Relaxed structures from a DFT study of interstitial Cr in Si2CN4 (Aea2)

They can include metastable forms and reference structures, such as a clean host or a free molecule. Learned potentials proposed many of the starting structures, and made any amorphous part.

A periodic cell (C12CrN48Si24, charge +4, net moment 4 μB), relaxed in HSE06:
85
Lattice="10.9346 0 0 5.4673 -6.963 -7.2743 5.4673 6.963 -7.2743" pbc="T T T"
C 11.139 -0.08 -14.362
C 16.166 0.074 -14.354
N 13.646 -1.192 -12.289
C 13.595 0.006 -11.954
C 19.177 0.068 -11.88
N 18.964 1.247 -11.888
N 19.402 -1.11 -11.829
N 13.518 1.168 -11.791
Si 7.654 -4.137 -9.751
Si 13.136 -4.111 -9.67
Si 10.38 -2.825 -9.704
Si 15.882 -2.816 -9.694
Si 11.471 2.81 -9.684
Si 16.918 2.793 -9.73
Si 8.7 4.098 -9.692
Si 14.224 4.16 -9.691
C 16.391 -0.01 -9.472
N 16.508 1.182 -9.474
N 10.693 -1.181 -9.409
N 16.269 -1.202 -9.431
C 10.94 -0.006 -9.405
N 11.179 1.172 -9.358
N 17.081 -3.84 -8.96
N 10.238 3.795 -8.962
N 11.626 -3.753 -8.938
N 8.89 -3.269 -8.944
N 14.365 -3.159 -8.943
N 7.504 3.099 -8.946
N 12.97 3.256 -8.939
N 15.727 3.78 -8.944
Si 5.973 -4.153 -7.274
Si 11.479 -4.082 -7.261
Si 8.705 -2.886 -7.277
Si 14.206 -2.743 -7.265
Si 7.639 2.641 -7.296
Si 13.173 2.907 -7.256
Si 15.958 4.1 -7.27
Si 10.397 4.185 -7.313
N 5.624 -5.863 -7.05
N 5.91 5.655 -7.081
Cr 8.071 5.694 -7.05
N 10.145 5.914 -7.076
N 11.141 -5.8 -7.044
N 8.273 -1.271 -7.024
N 13.923 -1.089 -7.048
C 8.246 -0.079 -7.012
C 13.703 0.092 -7.032
N 13.483 1.275 -6.974
N 8.232 1.13 -6.948
N 8.784 3.855 -6.588
N 7.505 -3.896 -6.517
N 12.972 -3.709 -6.525
N 10.214 -3.213 -6.512
N 15.702 -3.208 -6.512
N 6.153 3.033 -6.517
N 11.647 3.365 -6.523
N 14.405 3.918 -6.543
Si 13.125 -4.091 -4.853
Si 10.396 -2.762 -4.856
Si 11.468 2.883 -4.872
Si 7.658 -4.108 -4.817
Si 4.935 -2.819 -4.836
Si 5.981 2.759 -4.816
Si 8.701 4.106 -4.815
Si 14.228 4.223 -4.847
N 10.732 -1.119 -4.658
C 10.909 0.068 -4.694
N 11.081 1.257 -4.681
N 5.358 -1.216 -4.565
C 5.508 -0.028 -4.54
N 5.662 1.157 -4.435
N 6.132 -3.83 -4.091
N 11.611 -3.732 -4.103
N 3.398 -3.107 -4.09
N 8.88 -3.148 -4.091
N 7.506 3.17 -4.076
N 12.977 3.248 -4.123
N 4.792 3.789 -4.105
N 10.226 3.841 -4.116
N 2.523 1.103 -2.365
C 2.65 -0.055 -2.196
N 8.474 -1.147 -2.082
C 8.231 0.029 -2.123
N 7.998 1.205 -2.079
N 2.748 -1.252 -1.844

A periodic cell (C12CrN48Si24, net moment 4 μB), relaxed in HSE06 with forces of up to 0.17 eV/Å left:
85
Lattice="10.9346 0 0 5.4673 -6.963 -7.2743 5.4673 6.963 -7.2743" pbc="T T T"
C 11.497 -0.003 -14.346
C 16.351 0.037 -14.323
N 13.819 -1.161 -12.008
N 19.333 -1.132 -11.883
C 19.157 0.053 -11.907
N 18.96 1.235 -11.862
C 13.679 0.031 -11.842
N 13.542 1.208 -11.683
Si 7.657 -4.136 -9.733
Si 13.14 -4.13 -9.686
Si 10.388 -2.817 -9.695
Si 15.892 -2.837 -9.682
Si 11.463 2.817 -9.689
Si 16.909 2.817 -9.704
Si 8.719 4.133 -9.697
Si 14.205 4.171 -9.682
N 16.286 -1.206 -9.458
C 16.418 -0.014 -9.49
N 16.55 1.178 -9.482
N 10.711 -1.177 -9.431
C 10.903 0.007 -9.445
N 11.092 1.191 -9.406
N 14.36 -3.152 -8.951
N 11.624 -3.758 -8.942
N 17.096 -3.827 -8.946
N 8.887 -3.232 -8.938
N 7.505 3.148 -8.949
N 12.972 3.203 -8.948
N 10.234 3.79 -8.949
N 15.71 3.78 -8.942
Si 5.95 -4.291 -7.262
Si 11.482 -4.11 -7.268
Si 8.695 -2.889 -7.263
Si 14.228 -2.784 -7.271
Si 7.639 2.73 -7.277
Si 13.141 2.863 -7.271
Si 10.378 4.173 -7.287
Si 15.915 4.196 -7.263
N 5.384 -5.851 -7.07
Cr 7.626 5.765 -7.065
N 11.194 -5.774 -7.02
N 8.29 -1.255 -7.016
N 13.909 -1.133 -7.035
C 8.204 -0.062 -7.038
C 13.677 0.044 -7.037
N 8.127 1.14 -7.011
N 13.441 1.221 -6.99
N 5.597 5.704 -6.982
N 10.523 5.847 -7.031
N 7.506 -3.885 -6.514
N 12.976 -3.708 -6.517
N 10.225 -3.202 -6.516
N 15.731 -3.183 -6.531
N 6.122 3.058 -6.529
N 11.614 3.262 -6.527
N 8.82 3.82 -6.546
N 14.365 3.822 -6.533
Si 13.132 -4.103 -4.852
Si 4.944 -2.821 -4.862
Si 11.465 2.86 -4.86
Si 14.208 4.198 -4.867
Si 7.665 -4.142 -4.823
Si 10.391 -2.791 -4.849
Si 5.974 2.796 -4.836
Si 8.716 4.136 -4.828
N 10.764 -1.151 -4.655
C 10.936 0.036 -4.665
N 5.33 -1.195 -4.589
C 5.483 -0.007 -4.562
N 11.112 1.223 -4.636
N 5.635 1.18 -4.473
N 6.145 -3.791 -4.089
N 11.618 -3.747 -4.096
N 3.415 -3.132 -4.099
N 8.875 -3.139 -4.096
N 7.49 3.206 -4.089
N 12.964 3.253 -4.114
N 4.767 3.789 -4.097
N 10.228 3.794 -4.097
N 2.604 1.164 -2.394
C 2.73 -0.008 -2.244
C 8.219 0.023 -2.173
N 8.04 1.207 -2.191
N 8.376 -1.165 -2.125
N 2.862 -1.201 -2.011

A periodic cell (C12CrN48Si24, charge -1, net moment 3 μB), relaxed in HSE06 with forces of up to 0.20 eV/Å left:
85
Lattice="10.9346 0 0 5.4673 -6.963 -7.2743 5.4673 6.963 -7.2743" pbc="T T T"
C 11.531 0.06 -14.376
C 16.256 0.032 -14.322
C 13.46 0.024 -12.428
N 13.64 -1.238 -12.248
C 19.162 0.069 -11.873
N 18.987 1.255 -11.872
N 19.321 -1.121 -11.816
N 13.498 1.09 -11.738
Si 7.653 -4.258 -9.713
Si 13.161 -4.127 -9.68
Si 10.391 -2.834 -9.672
Si 15.887 -2.807 -9.698
Si 11.483 2.808 -9.673
Si 16.924 2.826 -9.703
Si 14.225 4.159 -9.704
Si 8.697 4.177 -9.642
N 16.273 -1.176 -9.459
C 16.364 0.019 -9.508
N 16.459 1.214 -9.506
N 10.71 -1.187 -9.393
C 10.915 -0.003 -9.399
N 11.102 1.184 -9.339
N 17.082 -3.794 -8.956
N 7.531 3.065 -8.958
N 10.26 3.811 -8.951
N 11.64 -3.78 -8.93
N 8.894 -3.292 -8.946
N 14.359 -3.124 -8.938
N 12.998 3.222 -8.932
N 15.744 3.829 -8.937
Si 5.947 -4.247 -7.278
Si 11.503 -4.138 -7.259
Si 8.695 -2.95 -7.274
Si 14.231 -2.745 -7.259
Si 7.656 2.685 -7.279
Si 13.204 2.936 -7.252
Si 10.359 4.154 -7.279
Si 16.01 4.242 -7.263
N 5.389 -5.83 -7.103
C 8.148 -0.135 -7.052
N 5.898 5.734 -7.06
N 11.256 -5.835 -7.025
N 8.333 -1.316 -7.026
N 13.9 -1.085 -7.033
C 13.72 0.104 -7.015
N 7.954 1.048 -7.027
N 10.259 5.889 -7.03
Cr 7.916 6.154 -7.034
N 13.537 1.292 -6.949
N 7.489 -3.902 -6.523
N 12.984 -3.692 -6.507
N 10.223 -3.27 -6.513
N 15.726 -3.166 -6.51
N 6.154 3.087 -6.518
N 11.685 3.366 -6.516
N 8.92 3.591 -6.519
N 14.43 3.94 -6.531
Si 10.378 -2.811 -4.855
Si 11.473 2.881 -4.865
Si 8.689 4.135 -4.875
Si 7.668 -4.272 -4.833
Si 13.158 -4.069 -4.831
Si 4.966 -2.82 -4.83
N 11.069 1.23 -4.761
Si 5.99 2.803 -4.829
Si 14.22 4.209 -4.83
N 10.709 -1.147 -4.704
C 10.897 0.041 -4.741
N 5.389 -1.198 -4.578
C 5.486 -0.003 -4.566
N 5.596 1.191 -4.503
N 6.152 -3.822 -4.076
N 11.639 -3.719 -4.091
N 8.879 -3.213 -4.099
N 3.426 -3.094 -4.067
N 7.508 3.157 -4.079
N 12.987 3.218 -4.108
N 4.794 3.81 -4.085
N 10.225 3.819 -4.107
N 2.506 1.062 -2.366
N 8.394 -1.164 -2.186
C 8.245 0.026 -2.185
N 8.082 1.213 -2.142
N 2.732 -1.265 -1.811
C 2.516 -0.003 -1.693

A periodic cell (C12CrN48Si24, charge +1, net moment 5 μB), relaxed in HSE06 with forces of up to 0.10 eV/Å left:
85
Lattice="10.9346 0 0 5.4673 -6.963 -7.2743 5.4673 6.963 -7.2743" pbc="T T T"
C 10.919 0.005 -14.333
C 16.395 0.008 -14.315
N 13.76 -1.189 -12.113
N 19.33 -1.122 -11.879
C 13.646 0.004 -11.911
C 19.162 0.065 -11.893
N 18.998 1.252 -11.862
N 13.512 1.178 -11.734
Si 7.665 -4.131 -9.729
Si 13.147 -4.131 -9.683
Si 10.403 -2.812 -9.686
Si 15.881 -2.815 -9.692
Si 11.471 2.813 -9.686
Si 16.927 2.812 -9.713
Si 8.727 4.13 -9.688
Si 14.206 4.165 -9.694
N 16.282 -1.195 -9.457
C 16.41 -0.003 -9.488
N 16.536 1.189 -9.476
N 10.718 -1.178 -9.402
C 10.917 0.005 -9.426
N 11.114 1.188 -9.4
N 10.247 3.791 -8.951
N 11.632 -3.771 -8.942
N 17.094 -3.803 -8.948
N 8.898 -3.236 -8.94
N 14.363 -3.15 -8.944
N 7.518 3.132 -8.949
N 12.981 3.208 -8.945
N 15.723 3.785 -8.948
Si 5.971 -4.143 -7.268
Si 11.493 -4.136 -7.268
Si 8.718 -2.893 -7.266
Si 14.211 -2.764 -7.271
Si 7.66 2.715 -7.282
Si 13.153 2.861 -7.271
Si 10.404 4.147 -7.283
Si 15.891 4.127 -7.275
Cr 7.815 5.741 -7.106
N 5.463 -5.763 -7.042
N 11.236 -5.801 -7.018
N 8.295 -1.279 -6.993
N 13.879 -1.128 -7.035
C 8.165 -0.089 -7.029
C 13.696 0.056 -7.032
N 8.03 1.104 -7.014
N 13.514 1.241 -6.98
N 5.493 5.75 -7.025
N 10.573 5.816 -7.016
N 7.51 -3.889 -6.519
N 12.987 -3.72 -6.52
N 10.235 -3.225 -6.519
N 15.722 -3.147 -6.515
N 6.161 3.138 -6.518
N 11.64 3.244 -6.521
N 8.879 3.724 -6.534
N 14.369 3.847 -6.527
Si 10.399 -2.801 -4.858
Si 11.476 2.843 -4.858
Si 7.668 -4.153 -4.819
Si 13.143 -4.09 -4.85
Si 4.951 -2.797 -4.834
Si 5.981 2.817 -4.829
Si 8.73 4.108 -4.843
Si 14.207 4.208 -4.848
N 10.746 -1.159 -4.655
C 10.932 0.026 -4.662
C 5.48 0.009 -4.572
N 11.119 1.211 -4.623
N 5.357 -1.184 -4.55
N 5.603 1.201 -4.535
N 6.148 -3.799 -4.091
N 11.629 -3.742 -4.097
N 8.887 -3.166 -4.097
N 3.417 -3.111 -4.094
N 7.501 3.196 -4.086
N 12.978 3.243 -4.109
N 4.779 3.816 -4.096
N 10.241 3.796 -4.1
N 2.564 1.164 -2.358
C 2.701 -0.009 -2.217
C 8.232 0.021 -2.182
N 8.063 1.207 -2.168
N 8.406 -1.165 -2.142
N 2.822 -1.207 -1.997

A periodic cell (C12CrN48Si24, charge +3, net moment 3 μB), relaxed in DD-RSH-CAM:
85
Lattice="10.9346 0 0 5.4673 -6.963 -7.2743 5.4673 6.963 -7.2743" pbc="T T T"
C 11.04 -0.064 -14.293
C 16.388 0.012 -14.277
Cr 11.07 -1.295 -11.885
N 13.251 -1.304 -11.923
N 8.998 -1.077 -11.911
C 13.466 -0.078 -11.938
C 19.385 0.046 -11.927
N 13.476 1.094 -11.909
N 18.968 1.134 -11.904
N 10.958 -1.199 -9.862
Si 7.689 -4.115 -9.694
Si 15.868 -2.77 -9.681
Si 16.967 2.843 -9.681
Si 14.224 4.136 -9.665
Si 8.759 4.176 -9.682
Si 13.183 -4.203 -9.648
Si 10.461 -2.876 -9.639
Si 11.501 2.864 -9.648
N 16.195 -1.136 -9.461
C 11.039 -0.003 -9.539
C 16.405 0.038 -9.48
N 16.612 1.212 -9.47
N 11.141 1.151 -9.406
N 11.667 -3.79 -8.901
N 17.12 -3.734 -8.942
N 8.942 -3.169 -8.941
N 14.379 -3.196 -8.924
N 7.533 3.228 -8.926
N 13.009 3.161 -8.912
N 10.262 3.777 -8.912
N 15.749 3.81 -8.91
Si 6.035 -4.139 -7.294
Si 14.226 -2.829 -7.252
Si 7.719 2.785 -7.283
N 5.719 -5.877 -7.166
Si 11.477 -4.157 -7.221
Si 8.755 -2.822 -7.248
Si 13.149 2.783 -7.239
Si 15.919 4.072 -7.244
Si 10.417 4.166 -7.236
C 8.223 -0.023 -7.073
N 8.099 1.161 -7.077
N 11.111 -5.775 -6.966
N 8.353 -1.208 -7.037
N 13.933 -1.189 -6.999
C 13.714 -0.017 -7.014
N 13.488 1.156 -6.994
N 10.721 5.8 -6.975
N 5.457 5.704 -6.681
N 7.537 -3.822 -6.506
N 12.994 -3.773 -6.494
N 15.723 -3.291 -6.494
N 10.263 -3.167 -6.497
N 6.2 3.107 -6.494
N 11.652 3.215 -6.495
N 8.904 3.76 -6.496
N 14.391 3.761 -6.503
Si 6.06 2.644 -4.853
Si 14.213 4.154 -4.864
Si 7.712 -4.142 -4.828
Si 13.144 -4.101 -4.831
Si 4.969 -2.889 -4.835
Si 10.428 -2.767 -4.829
Si 11.452 2.863 -4.83
Si 8.677 4.088 -4.837
N 5.359 -1.261 -4.62
N 10.708 -1.117 -4.599
C 5.443 -0.08 -4.597
C 10.935 0.055 -4.59
N 5.513 1.117 -4.525
N 11.16 1.23 -4.536
N 6.192 -3.854 -4.066
N 11.66 -3.729 -4.074
N 3.475 -3.247 -4.062
N 8.937 -3.236 -4.06
N 7.525 3.065 -4.065
N 12.974 3.327 -4.07
N 4.899 3.835 -4.141
N 10.215 3.855 -4.092
C 2.774 0.038 -2.268
N 2.587 1.219 -2.256
N 8.375 -1.21 -2.161
N 2.96 -1.14 -2.239
C 8.213 -0.031 -2.148
N 8.054 1.148 -2.074

A periodic cell (C12CrN48Si24, charge +2, net moment 4 μB), relaxed in DD-RSH-CAM with forces of up to 0.13 eV/Å left:
85
Lattice="10.9346 0 0 5.4673 -6.963 -7.2743 5.4673 6.963 -7.2743" pbc="T T T"
C 11.053 -0.014 -14.379
C 16.237 0.031 -14.355
N 13.687 -1.201 -12.233
N 19.367 -1.121 -11.887
C 13.598 -0.012 -11.949
C 19.161 0.054 -11.906
N 18.96 1.228 -11.895
N 13.476 1.149 -11.802
Si 7.659 -4.119 -9.722
Si 13.152 -4.142 -9.658
Si 10.409 -2.813 -9.671
Si 15.871 -2.802 -9.68
Si 11.476 2.811 -9.67
Si 16.926 2.812 -9.702
Si 8.718 4.112 -9.68
Si 14.215 4.169 -9.676
N 16.246 -1.178 -9.477
C 16.403 0.004 -9.504
N 16.551 1.185 -9.5
N 10.702 -1.169 -9.423
C 10.919 0.004 -9.44
N 11.137 1.178 -9.419
N 11.64 -3.762 -8.917
N 17.098 -3.778 -8.932
N 8.91 -3.274 -8.921
N 14.368 -3.163 -8.919
N 7.508 3.147 -8.92
N 12.979 3.228 -8.926
N 10.238 3.781 -8.929
N 15.725 3.775 -8.927
Si 5.973 -4.121 -7.259
Si 11.488 -4.122 -7.254
Si 8.72 -2.895 -7.257
Si 14.203 -2.753 -7.256
Si 7.661 2.687 -7.269
Si 13.18 2.883 -7.258
Si 10.396 4.145 -7.27
Si 15.945 4.129 -7.269
N 5.571 -5.801 -7.074
N 11.169 -5.827 -7.056
N 5.765 5.731 -7.094
Cr 8 5.786 -7.1
N 10.253 5.877 -7.069
N 8.317 -1.278 -7.027
N 13.896 -1.107 -7.037
C 8.18 -0.099 -7.047
C 13.693 0.07 -7.031
N 8.04 1.087 -7.021
N 13.492 1.247 -6.982
N 7.5 -3.869 -6.495
N 12.975 -3.717 -6.503
N 10.221 -3.251 -6.493
N 15.704 -3.181 -6.49
N 6.185 3.135 -6.491
N 11.67 3.324 -6.502
N 8.879 3.701 -6.517
N 14.415 3.866 -6.52
Si 11.479 2.86 -4.852
Si 7.662 -4.129 -4.801
Si 13.136 -4.103 -4.836
Si 4.944 -2.797 -4.818
Si 10.402 -2.786 -4.841
Si 5.987 2.804 -4.809
Si 8.719 4.083 -4.824
Si 14.228 4.207 -4.839
N 10.724 -1.133 -4.679
C 10.922 0.044 -4.704
N 11.122 1.222 -4.689
N 5.317 -1.176 -4.575
C 5.478 0.004 -4.586
N 5.632 1.185 -4.539
N 6.154 -3.778 -4.069
N 11.637 -3.718 -4.078
N 8.9 -3.19 -4.075
N 3.421 -3.142 -4.073
N 7.499 3.191 -4.055
N 12.979 3.255 -4.095
N 4.781 3.792 -4.071
N 10.231 3.795 -4.086
N 2.503 1.132 -2.353
C 2.659 -0.024 -2.231
C 8.24 0.019 -2.175
N 8.442 -1.155 -2.146
N 8.045 1.194 -2.147
N 2.777 -1.216 -1.939

A periodic cell (C12CrN48Si24, charge +1, net moment 3 μB), relaxed in DD-RSH-CAM with forces of up to 0.12 eV/Å left:
85
Lattice="10.9346 0 0 5.4673 -6.963 -7.2743 5.4673 6.963 -7.2743" pbc="T T T"
C 10.845 0.051 -14.379
C 16.414 0.011 -14.311
N 19.106 -1.084 -11.962
C 19.669 0.035 -11.979
Cr 10.629 1.147 -11.955
N 13.876 -1.118 -11.916
C 13.477 -0.011 -11.941
N 12.969 1.106 -11.931
N 19.483 1.304 -11.95
N 10.21 -3.049 -11.354
N 10.944 1.22 -9.793
Si 7.661 -4.116 -9.697
Si 13.11 -4.148 -9.7
Si 10.378 -2.793 -9.667
Si 15.848 -2.829 -9.696
Si 16.941 2.784 -9.706
Si 11.423 2.894 -9.685
Si 14.182 4.12 -9.716
Si 8.699 4.205 -9.672
N 16.181 -1.195 -9.472
C 10.848 0.033 -9.52
C 16.406 -0.025 -9.496
N 16.617 1.148 -9.471
N 10.737 -1.127 -9.346
N 15.683 3.728 -8.962
N 17.072 -3.785 -8.93
N 11.611 -3.747 -8.933
N 8.872 -3.154 -8.924
N 14.35 -3.222 -8.934
N 7.493 3.212 -8.936
N 12.936 3.191 -8.942
N 10.209 3.8 -8.915
Si 5.958 -4.086 -7.261
Si 11.462 -4.139 -7.257
Si 8.719 -2.784 -7.252
Si 14.165 -2.784 -7.282
Si 7.645 2.847 -7.263
Si 13.129 2.849 -7.255
Si 15.836 4.154 -7.312
N 16.183 5.856 -7.253
Si 10.394 4.172 -7.244
N 13.795 -1.149 -7.103
C 13.647 0.033 -7.095
N 13.492 1.215 -7.056
N 11.138 -5.776 -7.016
N 8.369 -1.15 -7.004
C 8.156 0.024 -7.033
N 7.942 1.198 -7.021
N 10.742 5.8 -7.02
N 5.488 -5.72 -6.82
N 7.48 -3.756 -6.516
N 12.968 -3.746 -6.51
N 10.224 -3.194 -6.51
N 15.686 -3.11 -6.507
N 11.614 3.196 -6.509
N 6.151 3.302 -6.507
N 8.882 3.783 -6.505
N 14.349 3.826 -6.516
Si 7.626 -4.13 -4.855
Si 13.215 -4.148 -4.847
Si 10.427 -2.854 -4.839
Si 4.897 -2.66 -4.848
Si 11.466 2.8 -4.839
Si 5.946 2.938 -4.838
Si 8.729 4.146 -4.842
Si 14.135 4.278 -4.84
N 10.718 -1.207 -4.575
N 5.312 -1.058 -4.622
C 10.94 -0.032 -4.62
C 5.433 0.13 -4.643
N 11.159 1.143 -4.624
N 5.557 1.311 -4.62
N 11.663 -3.828 -4.105
N 6.111 -3.684 -4.102
N 8.91 -3.304 -4.092
N 3.407 -3.055 -4.081
N 12.959 3.233 -4.085
N 7.462 3.273 -4.079
N 10.214 3.74 -4.086
N 8.364 -1.197 -2.278
C 8.165 -0.019 -2.291
N 7.966 1.158 -2.271
C 2.723 0.039 -2.165
N 2.551 1.217 -2.184
N 2.889 -1.14 -2.086

A periodic cell (C12CrN48Si24, net moment 2 μB), relaxed in DD-RSH-CAM with forces of up to 0.15 eV/Å left:
85
Lattice="10.9346 0 0 5.4673 -6.963 -7.2743 5.4673 6.963 -7.2743" pbc="T T T"
C 11.467 0.003 -14.422
C 16.263 0.039 -14.332
C 13.572 0.047 -12.312
N 13.695 -1.212 -12.114
N 19.357 -1.116 -11.882
C 19.167 0.062 -11.909
N 18.964 1.236 -11.886
N 13.503 1.139 -11.702
Si 7.653 -4.128 -9.722
Si 13.149 -4.143 -9.665
Si 10.402 -2.811 -9.671
Si 15.873 -2.815 -9.686
Si 11.477 2.814 -9.677
Si 16.916 2.816 -9.691
Si 8.71 4.134 -9.652
Si 14.213 4.16 -9.691
N 16.239 -1.18 -9.486
C 16.39 0.002 -9.512
N 16.555 1.181 -9.494
N 10.695 -1.163 -9.432
C 10.909 0.012 -9.438
N 11.102 1.189 -9.385
N 11.638 -3.754 -8.916
N 17.098 -3.78 -8.94
N 8.904 -3.267 -8.925
N 14.367 -3.17 -8.921
N 7.502 3.143 -8.921
N 12.976 3.232 -8.923
N 10.242 3.797 -8.93
N 15.717 3.784 -8.922
Si 5.952 -4.24 -7.265
Si 11.481 -4.116 -7.251
Si 8.691 -2.911 -7.252
Si 14.217 -2.773 -7.254
Si 7.653 2.704 -7.258
Si 13.174 2.886 -7.258
Si 10.37 4.158 -7.262
Si 15.966 4.188 -7.255
N 5.432 -5.838 -7.146
N 11.191 -5.812 -7.05
C 8.184 -0.094 -7.061
N 5.808 5.699 -7.064
N 8.328 -1.273 -7.048
N 13.915 -1.111 -7.046
C 13.7 0.064 -7.044
N 8.043 1.091 -7.031
N 13.483 1.239 -6.994
N 10.313 5.882 -7.036
Cr 7.899 5.95 -6.919
N 7.484 -3.875 -6.507
N 12.966 -3.702 -6.489
N 10.212 -3.24 -6.494
N 15.707 -3.2 -6.497
N 6.157 3.094 -6.498
N 11.661 3.326 -6.506
N 8.868 3.705 -6.518
N 14.406 3.859 -6.519
Si 11.463 2.867 -4.855
Si 7.678 -4.23 -4.817
Si 13.14 -4.089 -4.821
Si 4.96 -2.822 -4.831
Si 10.382 -2.799 -4.834
Si 5.987 2.795 -4.815
Si 8.691 4.146 -4.822
Si 14.227 4.208 -4.844
N 10.721 -1.139 -4.683
C 10.927 0.036 -4.706
N 11.138 1.213 -4.7
N 5.32 -1.186 -4.599
C 5.47 -0.005 -4.585
N 5.612 1.177 -4.515
N 6.161 -3.788 -4.07
N 11.633 -3.717 -4.072
N 8.885 -3.192 -4.084
N 3.426 -3.124 -4.056
N 7.497 3.166 -4.061
N 12.97 3.26 -4.101
N 4.78 3.788 -4.071
N 10.217 3.781 -4.087
N 2.525 1.136 -2.365
N 8.422 -1.161 -2.168
C 2.661 -0.019 -2.183
C 8.227 0.015 -2.177
N 8.018 1.188 -2.148
N 2.79 -1.203 -1.889

A periodic cell (C12CrN48Si24, charge -2, net moment 4 μB), relaxed in DD-RSH-CAM with forces of up to 0.15 eV/Å left:
85
Lattice="10.9346 0 0 5.4673 -6.963 -7.2743 5.4673 6.963 -7.2743" pbc="T T T"
C 11.436 0.062 -14.368
C 16.322 0.01 -14.334
C 13.532 0.095 -12.512
N 13.718 -1.179 -12.223
N 19.344 -1.129 -11.869
C 19.156 0.05 -11.898
N 18.952 1.225 -11.876
N 13.513 1.119 -11.736
Si 7.671 -4.287 -9.694
Si 13.152 -4.125 -9.687
Si 10.387 -2.833 -9.669
Si 15.888 -2.825 -9.689
Si 11.474 2.812 -9.681
Si 16.927 2.819 -9.687
Si 14.216 4.155 -9.694
Si 8.694 4.221 -9.623
N 16.226 -1.176 -9.474
C 10.928 -0.006 -9.452
C 16.369 0.006 -9.515
N 16.526 1.187 -9.504
N 10.712 -1.18 -9.442
N 11.124 1.171 -9.4
N 11.645 -3.757 -8.918
N 17.095 -3.788 -8.937
N 8.899 -3.273 -8.932
N 14.37 -3.174 -8.921
N 7.513 3.115 -8.938
N 12.979 3.232 -8.922
N 10.245 3.77 -8.937
N 15.721 3.789 -8.923
Si 5.94 -4.237 -7.264
Si 11.489 -4.149 -7.253
Si 8.697 -2.928 -7.266
Si 14.218 -2.777 -7.252
Si 7.66 2.717 -7.271
Si 13.183 2.897 -7.253
Si 10.37 4.129 -7.273
Si 15.974 4.227 -7.257
N 5.34 -5.801 -7.088
N 13.88 -1.115 -7.059
C 8.165 -0.106 -7.07
C 13.698 0.066 -7.054
N 7.938 1.064 -7.06
N 5.763 5.749 -7.066
N 11.244 -5.828 -7.048
N 8.389 -1.273 -7.039
N 13.513 1.245 -7.011
N 10.453 5.837 -7.033
Cr 7.808 6.186 -7.042
N 7.473 -3.85 -6.509
N 12.97 -3.706 -6.486
N 10.219 -3.267 -6.499
N 15.709 -3.164 -6.491
N 6.162 3.123 -6.504
N 11.673 3.3 -6.504
N 8.919 3.61 -6.509
N 14.414 3.868 -6.51
Si 8.693 4.204 -4.87
Si 7.681 -4.261 -4.828
Si 13.151 -4.087 -4.813
Si 4.95 -2.818 -4.814
Si 10.382 -2.813 -4.843
Si 6 2.814 -4.824
Si 11.463 2.863 -4.846
Si 14.202 4.18 -4.822
N 10.725 -1.154 -4.692
C 10.916 0.027 -4.714
N 11.086 1.207 -4.727
N 5.319 -1.178 -4.585
C 5.476 0.003 -4.588
N 5.653 1.181 -4.556
N 6.165 -3.785 -4.071
N 11.634 -3.726 -4.074
N 8.887 -3.194 -4.085
N 7.501 3.209 -4.073
N 12.965 3.227 -4.084
N 4.773 3.778 -4.074
N 10.218 3.792 -4.089
N 3.425 -3.13 -4.048
N 2.54 1.052 -2.411
N 8.421 -1.158 -2.18
C 8.234 0.02 -2.208
N 8.032 1.194 -2.205
N 2.807 -1.224 -1.8
C 2.607 0.063 -1.595

A periodic cell (C12CrN48Si24, charge +4, net moment 2 μB), relaxed in DD-RSH-CAM with forces of up to 0.11 eV/Å left:
85
Lattice="10.9346 0 0 5.4673 -6.963 -7.2743 5.4673 6.963 -7.2743" pbc="T T T"
C 16.367 -0.019 -14.286
C 10.906 0.095 -14.316
N 13.168 -0.994 -12.421
C 13.326 0.169 -12.146
C 19.103 -0.053 -11.889
N 19.001 1.13 -11.902
N 19.191 -1.245 -11.832
N 13.492 1.292 -11.847
N 16.15 -1.225 -9.841
Si 13.164 -4.071 -9.714
Si 16.926 2.722 -9.671
Si 14.262 4.182 -9.674
Si 7.711 -4.223 -9.63
Si 15.893 -2.859 -9.644
Si 10.428 -2.787 -9.637
C 16.346 -0.061 -9.629
Si 11.489 2.844 -9.637
Si 8.73 4.089 -9.633
N 10.773 -1.164 -9.382
C 10.994 0.013 -9.43
N 16.537 1.094 -9.4
N 11.218 1.185 -9.434
N 11.672 -3.809 -8.946
N 17.139 -3.749 -8.89
N 8.932 -3.241 -8.9
N 14.386 -3.217 -8.901
N 7.533 3.011 -8.908
N 13.006 3.309 -8.907
N 15.761 3.764 -8.904
N 10.23 3.737 -8.841
Si 11.521 -4.194 -7.259
Si 7.725 2.658 -7.291
Si 13.213 2.848 -7.267
Si 15.886 4.267 -7.27
Si 5.997 -4.077 -7.208
Si 8.775 -2.884 -7.248
Si 14.189 -2.786 -7.227
Si 10.434 4.169 -7.193
N 11.243 -5.847 -7.089
N 13.832 -1.145 -7.1
C 13.652 0.03 -7.077
N 16.15 5.886 -7.087
N 5.664 -5.709 -6.954
N 8.486 -1.158 -7.049
N 13.455 1.209 -7.003
N 10.544 5.805 -6.897
C 8.247 -0.041 -6.845
N 12.991 -3.767 -6.475
N 7.496 -3.677 -6.458
N 10.265 -3.269 -6.498
N 15.702 -3.13 -6.47
N 8.053 1.154 -6.53
N 11.715 3.272 -6.468
N 14.468 3.737 -6.467
N 6.358 3.495 -6.382
N 8.921 3.602 -6.39
Si 7.689 4.406 -5.46
N 10.844 1.145 -4.897
N 5.518 1.187 -4.866
Si 11.669 2.679 -4.888
Si 13.176 -4.202 -4.816
Si 7.66 -4.02 -4.792
Si 10.462 -2.93 -4.836
Si 4.903 -2.808 -4.788
C 10.928 -0.089 -4.801
Cr 8.993 2.07 -4.769
Si 5.847 2.775 -4.8
Si 14.208 4.147 -4.806
N 10.886 -1.245 -4.682
C 5.333 0.008 -4.7
N 5.168 -1.144 -4.528
N 7.445 3.254 -4.16
N 11.656 -3.848 -4.05
N 8.942 -3.125 -4.065
N 13.077 3.053 -4.057
N 6.174 -3.677 -4.021
N 3.43 -3.238 -4.023
N 4.781 3.818 -4.036
N 10.296 3.306 -3.948
N 8.309 1.285 -2.921
C 8.415 0.094 -2.559
N 8.544 -1.038 -2.296
C 2.659 -0.094 -2.105
N 2.49 1.089 -2.117
N 2.798 -1.281 -2.048
